Simulation summary

At the HSE06 level, NbPtAl₂ (P4/mmm, tetragonal) (-1.5% uniaxial strain along [001]) shows a volume of 15.4 Å3/atom.
According to r2SCAN-L, TaSi₂ (tantalum disilicide) (Cmcm, orthorhombic) has a volume of 15.1 Å3/atom. Experiment gives TaSi2 (P6422) a volume of 14.47 Å³/atom (diffraction).
According to r2SCAN, BaSnV₂O₈ (P3̄m1, trigonal) has a formation energy per atom of -2.59 eV/atom.
According to PBEsol, Mg₂ZnN₂ (I4/mmm, tetragonal) (at 16 GPa) has a volume of 10.6 Å3/atom.
At the HSE06 level, WMo4 (R-3m) shows a wavenumber of the lowest-lying optical phonon at the Brillouin zone centre (negative if imaginary) of 184.8 1/cm.
At the r2SCAN+rVV10 level, Ba2ZnCuP2 (P-6m2) shows a density of electronic states g(E) within roughly 0.2 eV on either side of the Fermi level of 0.409 states/eV per atom, a degree of spin polarisation around E_F of -8.72 % and a maximum atom-resolved spin moment of 0.055 μ_B.
At the PET-OMAD-S (machine-learned potential) level, TlInS₂ (thallium indium disulfide) (R3m, rhombohedral) shows a bulk elastic modulus of 51 GPa.
At the vdW-DF level, Y₂RuCo₃ (R3̄m, rhombohedral) shows a net magnetic moment μ of 0.46 Bohr magnetons per atom.
According to HSE06, WC-type ZrS (P-6m2) (+2% biaxial strain in the (10-10) plane) has a volume of 18.0 Å3/atom. In experiments on unstrained ZrS (P4/nmm), the volume is 19.88 Å³/atom (diffraction).
At the r2SCAN level, CoAl₇ (Fm3̄m, cubic) (on the lattice of CoPd7) (remark: doubtful) shows a degree of spin polarisation around E_F of -2.86 %.
At the LDA level, Ba₃Ca (Fm3̄m, cubic) shows a formation energy per atom of 0.02 eV/atom.
At the rigid-ion Morse (force field) level, CaAl₂Ge₂O₈ (P3̄, trigonal) shows a bulk elastic modulus of 103 GPa.
According to HSE06, TaRu2Si (P4/mmm) (remark: doubtful: it includes the strain energy of another functional's geometry) has a formation energy per atom of -0.69 eV/atom.
At the r2SCAN level, TiNb₃ (Fm3̄m, cubic) shows a volume of 17.7 Å3/atom.
At the HSE06 level, Hf₂RhAu₃ (P4mm, tetragonal) (+0.5% uniaxial strain along [110]) shows a volume of 17.8 Å3/atom.
At the r2SCAN+SOC level, Sr4As2N (I4/mmm) shows a formation energy per atom of -1.11 eV/atom.